Calculated properties

Calculations on MnP-type FeP (-2% biaxial strain in the (010) plane) with GGA-PBE yield an average volume per atom of 11.1 Å³/atom. Experimentally, unstrained FeP (Pnma) has a volume of 11.80 Å³/atom (diffraction). With DFT-LDA, we obtain for CaGe2 (space group P6/mmm) an average volume per atom of 22.0 Å³/atom. With MACE-MPA-0 (machine-learned potential), we obtain for Ta4VN5 (space group P-6m2) (+0.8% biaxial strain in the (0001) plane) an average volume per atom of 10.7 Å³/atom. Calculations on Cs₂PbSnCl₆ (space group P4/mmm) with GGA-PBEsol yield an average volume per atom of 34.7 Å³/atom.